Crystal  Space group  Case  Theory  Result  experiment
hexagonal Ba₃Ta₂O₃S₄  P6₃, No. 173  -  CHGNet 0.3.0 (machine-learned potential)  C44 12.00 GPa; ν_VRH 0.406  -
orthorhombic elemental uranium  -  -  r²SCAN  bulk modulus 162 GPa  bulk modulus 116 GPa (alpha, polycrystal, 298 K, gamma extruded, ultrasonic)
tetragonal La₂Pt₃ZnSn₄  P4̄m2, No. 115  -1.5% biaxial strain in the (001) plane  r²SCAN  εzz (z normal to the (001) plane) 2.402 %  -
rhombohedral GaSiP  R3m, No. 160  -  GGA-PBEsol  polycrystalline transverse sound velocity 3.946 km s⁻¹; elastic-constant Debye temperature TD 479.2 K  -
36H-carborundum  -  -0.5% biaxial strain in the (0001) plane  Vashishta (force field)  atomic volume 10.2 A^3/atom  unstrained SiC (P3m1): volume 10.33 Å³/atom (diffraction)
Pt2Pd5  C2/m  -2% biaxial strain in the (001) plane  EAM (force field)  energy difference ΔE with respect to the unstrained lattice 9.822 meV atom⁻¹; mean in-plane normal stress in the tension-positive convention -5.399 GPa  -
tetragonal In₂GaAlSe₄  I4̄, No. 82  -  WC  computed Eg 1.29 eV  -
hexagonal plumbous oxide  P6₃mc, No. 186  -  rev-vdW-DF2  bulk modulus 27 GPa  PbO (massicot, Pbcm): bulk modulus 23 GPa (isothermal)